Computed values

According to PBEsol, SnIn₃PdCuAu₂ (Pm) (superlattice with a 2 + 2 repeat) (remark: doubtful: it includes the strain energy of another functional's geometry) has an enthalpy of formation of -0.21 eV per atom.

According to r2SCAN, Ag₃Al₃Li₂ (Pmmn) (superlattice with a 2 + 2 repeat) has a crystallographic density Dx of 5.479 g/cm³, a ⟨dNN⟩ of 2.725 angstrom, a lattice constant a of 4.022 angstrom, a unit-cell parameter b of 7.874 angstrom, a cell length c of 8.009 angstrom and a mean interatomic distance between silver and its 12 nearest neighbouring atoms of 2.839 angstrom.

According to HSE06@PBE, a nanosheet of cadmium iodide (bilayer, 0° twist, I atop I) has an ionization potential of 6.83 eV.

According to PBE+D3, Ga₂InAlN₂As₂ (Pmm2) (superlattice with a 1 + 1 repeat) has a DOS within ~0.4 eV of EF of 0.133 states/eV per atom.

According to WC, Ag₂LiGe (Fm3̄m) has a DOS within ~0.4 eV of EF of 0.239 states/eV per atom.

At the PBE level, SnSr₆GeO₂ (P4/mmm) (superlattice with a 1 + 1 repeat) (remark: doubtful: it includes the strain energy of another functional's geometry) shows an enthalpy of formation of -1.43 eV per atom.

At the PET-OMAD-S (machine-learned potential) level, GaAlTi₄C₂ (P6̄m2) (superlattice with a 1 + 1 repeat) shows an enthalpy of formation of -0.80 eV per atom.

According to r²SCAN+rVV10, a sheet of PbBi2Te4 (two layers, parallel, Te over Te) has a conduction band minimum below the vacuum level of 4.33 eV.

According to LDA, AuCuPd (P2/m) (1 + 1 superlattice) has a DOS within ~0.4 eV of EF of 0.432 states/eV per atom.

According to PBE, NiCoHf (Imma) (superlattice with a 1 + 1 repeat) (remark: doubtful) has a largest atomic spin magnetic moment of 0.426 μ_B.

According to PET-OMat-S (machine-learned potential), CrZrN₂ (P4/mmm) has an enthalpy of formation of -1.06 eV per atom.

According to PBE, LaLuTa2O8 (C2) (1 + 1 superlattice) has a directionally averaged hole effective mass (harmonic mean) of 1.998 m_e.

At the PBEsol level, NiMnCo₄Fe₂ (P4/mmm) (superlattice with a 1 + 1 repeat) (remark: doubtful) shows a magnetic moment of 0.94 μ_B/atom.

According to PET-OMAD-S (machine-learned potential), Cd4Zn2Se3S3 (Pm) (1 + 1 superlattice) has a B0 of 58 GPa.

According to PBEsol, Ga₄P₂AsSb (Cm) has a lattice constant a of 13.29 angstrom, a unit-cell parameter b of 4.002 angstrom, a cell length c of 6.932 angstrom, a crystallographic density Dx of 4.916 g/cm³, a ⟨dNN⟩ of 2.401 angstrom and a β angle of the conventional unit cell of 100.0 °.

At the PBE level, Zn₂Cd₂Se₂TeS (P3m1) (superlattice with a 1 + 1 repeat) shows a directionally averaged hole effective mass (harmonic mean) of 0.210 m_e.

According to PBEsol, Rh₂Pt₃CoFe₂ (Pmm2) has a magnetic moment of 1.20 μ_B/atom.

According to r²SCAN+rVV10, Co3Ge2 (P-6m2) (remark: doubtful: it includes the strain energy of another functional's geometry) has an enthalpy of formation of -0.03 eV per atom.

At the vdW-DF-C09 level, a sheet of WSeTe (two layers, parallel, Te over Se) shows a calculated electronic band gap of 0.77 eV.

According to SevenNet-l3i5 (machine-learned potential), ZnCd₂N₂ (I4/mmm) has a volume of 15.3 Å³/atom.

At the r2SCAN level, a sheet of LuTlPI (remark: doubtful) shows a conduction band minimum below the vacuum level of 2.99 eV.

According to rev-vdW-DF2, a nanosheet of tin diselenide has a conduction band minimum below the vacuum level of 5.44 eV.

At the LDA level, a nanosheet of bismuth telluride (bilayer, 0° twist, Te atop Bi) shows a conduction band minimum below the vacuum level of 4.59 eV.

According to PBEsol, Bi₂Ca (Cmcm) has a lattice constant a of 4.722 angstrom, a unit-cell parameter b of 16.84 angstrom, a cell length c of 4.508 angstrom, a crystallographic density Dx of 8.489 g/cm³, a ⟨dNN⟩ of 3.252 angstrom and a mean interatomic distance between bismuth and its 12 nearest neighbouring atoms of 3.525 angstrom. In experiments on it, a = 4.696, b = 17.081, c = 4.611 Å (orthorhombic ZrSi2 type, 300 K, powder XRD, on the paper's own axes).